First-principles data

When HgO2 (Pa-3) (at 15 GPa) is calculated with BEEF-vdW, the volume is 13.0 A^3/atom. In experiments on HgO2 (Pbca) at ambient pressure, the volume is 14.62 Å³/atom (diffraction). We ran GGA-PBEsol on trigonal SrMg2AsP (P3m1, trigonal) (3 + 3 superlattice) and found that its volume is 23.7 A^3/atom. When NaIrTe2 (P-3m1) is calculated with SG4, the volume is 24.7 A^3/atom. When rocksalt InSb (Fm-3m, cubic) is calculated with DFT-LDA, the volume is 26.8 A^3/atom. Experiment gives InSb (F-43m) a volume of 33.85 Å³/atom (diffraction). When rhombohedral Pb3GeS4 (R-3m, rhombohedral) is calculated with BEEF-vdW, the volume is 26.0 A^3/atom. We ran r²SCAN+D3(BJ)-ATM on orthorhombic K2Na2MgZn3P4 (Fmm2, orthorhombic) (+3% uniaxial strain along [100]) and found that its volume is 21.3 A^3/atom. When tetragonal Ta2NbC2Si (I4mm, tetragonal) is calculated with PET-MAD-S 1.6 (machine-learned potential), the volume is 13.9 A^3/atom. When Ti2CSi MAX phase (+1% biaxial strain in the (0001) plane) is calculated with PET-MAD-S 1.6 (machine-learned potential), the volume is 13.1 A^3/atom. We ran r²SCAN-L on InHCl (I4/mmm) (at 6 GPa) and found that its volume is 18.7 A^3/atom. We ran PET-OMat-S+D3(BJ) (machine-learned potential) on monoclinic GaCl2I (C2/m, monoclinic) (at 3 GPa) and found that its volume is 27.8 A^3/atom. When cubic Hg7Sn (Fm-3m, cubic) is calculated with r²SCAN+SOC, the volume is 24.9 A^3/atom. When monoclinic CrCoNi3 (Cm, monoclinic) is calculated with PET-OMat-S (machine-learned potential), the volume is 10.8 A^3/atom. We ran r²SCAN on orthorhombic SrPtSi3 (Fmm2, orthorhombic) and found that its volume is 18.5 A^3/atom. When rhombohedral K2TlAsCl6 (R3, rhombohedral) is calculated with GGA-PBEsol, the volume is 30.6 A^3/atom. We ran PET-OMat-S (machine-learned potential) on Ir6Zn3ZrAl2 (Immm) (-1.5% biaxial strain in the (100) plane) and found that its volume is 14.3 A^3/atom. When tetragonal CaSnTe2 (P4/mmm, tetragonal) (-4.5% biaxial strain in the (001) plane) is calculated with GGA-PBEsol, the volume is 28.7 A^3/atom. When NaBeP (P4/nmm) is calculated with PET-OMAD-S (machine-learned potential), the volume is 15.6 A^3/atom. We ran GGA-PBEsol on rhombohedral NaLuS2 (R-3m, rhombohedral) and found that its volume is 21.2 A^3/atom. In experiments on it, the volume is 21.49 Å³/atom (293 K, diffraction). When tetragonal MgGeAs2 (I-42d, tetragonal) is calculated with N12, the volume is 24.2 A^3/atom. When hexagonal LaScO3 (P6_3/mmc, hexagonal) is calculated with r²SCAN, the volume is 15.1 A^3/atom. As measured, LaScO3 (Pnma) has a volume of 13.31 Å³/atom (diffraction). When trigonal Sr3N2 (P-3m1, trigonal) is calculated with DFT-LDA, the volume is 23.5 A^3/atom. When cubic Zn2CuAs (Fm-3m, cubic) is calculated with SCAN, the volume is 14.9 A^3/atom. We ran GGA-PBEsol on Zr2N (P42/mnm) and found that its volume is 15.7 A^3/atom. We ran GGA-PBEsol on cubic FeAl (Pm-3m, cubic) and found that its volume is 11.5 A^3/atom. Experiment gives it a volume of 12.32 Å³/atom (diffraction). When KTaAs2 (I-42d) (-0.8% biaxial strain in the (001) plane) is calculated with r²SCAN, the volume is 33.6 A^3/atom. We ran r²SCAN on cubic Tl3VSe4 (I-43m, cubic) (+1.5% biaxial strain in the (111) plane) and found that its volume is 30.3 A^3/atom. When monoclinic Ni3Sn4 (C2/m, monoclinic) is calculated with PET-OMat-S (machine-learned potential), the volume is 18.2 A^3/atom. Experiment gives it a volume of 17.86 Å³/atom (diffraction). We ran rVV10 on HfPt2S6 (C2/m) and found that its volume is 21.1 A^3/atom. We ran DFT-LDA on tetragonal Rb3TaO8 (I-42m, tetragonal) and found that its volume is 15.3 A^3/atom. When it is measured, the volume is 16.76 Å³/atom (diffraction). When trigonal Mo4S2Se5Te (P3m1, trigonal) is calculated with r²SCAN+rVV10, the volume is 20.5 A^3/atom. We ran HSEsol on orthorhombic MgCdTe2 (Pmc2_1, orthorhombic) and found that its volume is 33.5 A^3/atom. When KNa2VSe4 (I-42m) is calculated with r²SCAN+D3(BJ), the volume is 28.4 A^3/atom.